Calculated properties

Crystal  Symmetry  Case  Theory  Remark  Result  experimental value
TiWO₅  Amm2, #38  -4.5% (100) biaxial strain  GGA-PBE  -  lattice constant a 3.810 Å; lattice constant b 3.653 Å; lattice constant c 12.27 Å; density 6.064 g/cm³; mean distance to the nearest neighbour 1.851 Å; shortest distance from W to its first shell of neighbours 1.775 Å  -
phenacite-type Ge₃N₄  -  initial structure: P63  MACE-MPA-0 (machine-learned potential)  -  volume 13 Å³ per atom  -
MgZn₂S₃  P3m1, #156  -  DFT-LDA  -  volume 20 Å³ per atom  -
ZrSiO₄  F4̄3m, #216  -  DFT-LDA  without LO-TO splitting  highest zone-center phonon 1068 cm⁻¹  ZrSiO4 (zircon, tetragonal, I41/amd): highest zone-centre phonon 1008 cm⁻¹ (Raman spectroscopy)